When triclinic H₂InI₂Br₃ (P1) is calculated with r2SCAN+D4, the average volume per atom is 32.7 A^3/atom.

We ran PBEsol on B1 burnt lime (at 8 GPa) and found that its average volume per atom is 12.8 A^3/atom. Experiment gives CaO (Fm-3m) at ambient pressure a volume of 13.94 Å³/atom (298 K, diffraction).

We ran MACE-MPA-0 (machine-learned potential) on wurtzite zinc monoxide ((101̄0) biaxial strain, ε = +2.4%) and found that its average volume per atom is 12.7 A^3/atom. Measurements on unstrained ZnO (P63mc) find a volume of 11.90 Å³/atom (293 K, diffraction).

When MgGa2SnN4 (I-42m) is calculated with TM, the average volume per atom is 12.6 A^3/atom.

When rhombohedral CsLaS₂ (R3m) is calculated with PET-MAD-S 1.6 (machine-learned potential), the average volume per atom is 32.7 A^3/atom.

When triclinic Ga₄Te₃Se₃ (P1) (at 6 GPa) is calculated with HISS, the average volume per atom is 24.9 A^3/atom.

We ran optB88-vdW on rhombohedral KIrS₂ (R3̄m) and found that its average volume per atom is 20.1 A^3/atom.

We ran r2SCAN on BaZnO2 (P3121) (-2.4% uniaxial strain along [0001]) and found that its average volume per atom is 16.6 A^3/atom. Measurements on unstrained BaZnO2 (P3121) find a volume of 16.84 Å³/atom (diffraction).

When trigonal HfZrPtSe₆ (P3m1) ((0001) biaxial strain, ε = -0.5%) is calculated with rev-vdW-DF2, the average volume per atom is 24.2 A^3/atom.

We ran HSE06 on tetragonal SrNiSi (P4/nmm) and found that its average volume per atom is 23.7 A^3/atom.

We ran PBEsol on tetragonal B₂NAs (P4̄m2) (at 5 GPa) and found that its average volume per atom is 9.2 A^3/atom.

We ran revTPSS on tetragonal LuOsSi₃ (I4mm) (remark: doubtful: the pseudopotential, basis or grid may have caused an error) and found that its average volume per atom is 15.9 A^3/atom.